Calculated properties

r²SCAN+rVV10 gives C14 ScMn2 in P63/mmc, no. 194 a magnetic moment of 0.0 μB per atom.

revTPSS gives 2-manganese tetraphosphide in P-1, no. 2 a magnetic moment of 0.0 μB per atom.

revTPSS predicts that PdCrO2 in R-3m (remark: in its own antiferromagnetic order) has a magnetic moment of 0.0 μB per atom.

In experiments on Fe2MnSi (Fm-3m), the saturation moment per atom is 0.55 μB (polycrystal, 3 K, vibrating sample magnetometry). r²SCAN+D3 gives Fe2MnSi in Fm-3m, no. 225 (remark: in its own antiferromagnetic order) a magnetic moment of 0.0 μB per atom.

BLYP gives MoF5 (molybdenum pentafluoride) in C2/m, no. 12 (remark: it relaxed far from the starting structure) a magnetic moment of 0.0 μB per atom.

optB88-vdW gives FeSi2 in Cmce a magnetic moment of 0.0 μB per atom.

As measured, Rh2FeSn (I4/mmm) has a saturation moment per atom of 0.925 μB (tetragonally distorted Heusler, 4.2 K). r²SCAN+D4 predicts that tetragonal Heusler Rh2FeSn has a magnetic moment of 1.0 μB per atom.

PBE0 gives GdScS3 in Pnma, no. 62 (remark: in its own antiferromagnetic order) a magnetic moment of 0.0 μB per atom.

PBE predicts that α-manganese molybdate in C2/m, no. 12 (remark: in its own antiferromagnetic order) has a magnetic moment of 0.0 μB per atom.

r²SCAN+rVV10 predicts that cubic uranium nitride (remark: in its own antiferromagnetic order) has a magnetic moment of 0.0 μB per atom.

LDA gives Fe2BP3O12 in P63/m (remark: in its own antiferromagnetic order) a magnetic moment of 0.0 μB per atom.

PBEsol predicts that MoI2 (molybdenum diiodide) in Cmce, no. 64 has a magnetic moment of 0.0 μB per atom.

PBE+D3 gives CeB6 (cerium hexaboride) in Pm-3m, no. 221 (remark: in its own antiferromagnetic order) a magnetic moment of 0.0 μB per atom.

MS2 gives ZnCr2O4 (zinc chromite) in Fd-3m, no. 227 (remark: in its own antiferromagnetic order) a magnetic moment of 0.0 μB per atom.

HSEsol predicts that orthoferrite TmFeO3 (remark: in its own antiferromagnetic order; 4f moments left out) has a magnetic moment of 0.0 μB per atom.

revTPSS predicts that B2 cobalt aluminide in Pm-3m, no. 221 has a magnetic moment of 0.0 μB per atom.

RPBE predicts that W10O29 in P2/m, no. 10 has a magnetic moment of 0.0 μB per atom.

revPBE gives Ba2EuSbO6 in Fm-3m a magnetic moment of 0.6 μB per atom.

rev-vdW-DF2 gives kosmochlor (NaCrSi2O6) (remark: in its own antiferromagnetic order) a magnetic moment of 0.0 μB per atom.

OFR2 gives half-Heusler titanium cobalt antimonide a magnetic moment of 0.0 μB per atom.

Experiment gives FePd3 (Pm-3m) a saturation moment per atom of 1 μB (Cu3Au type, approximate value). revPBE+D3 gives L12 FePd3 a magnetic moment of 1.1 μB per atom.

HSE06+D3 gives hauerite (MnS2) in Pa-3 (remark: D3 may have made this false; in its own antiferromagnetic order) a magnetic moment of 0.0 μB per atom.

r²SCAN0 gives BaV6O11 in P63/mmc, no. 194 a magnetic moment of 0.6 μB per atom.

r2SCAN gives chalcopyrite manganese germanium diphosphide (remark: in its own antiferromagnetic order) a magnetic moment of 0.0 μB per atom.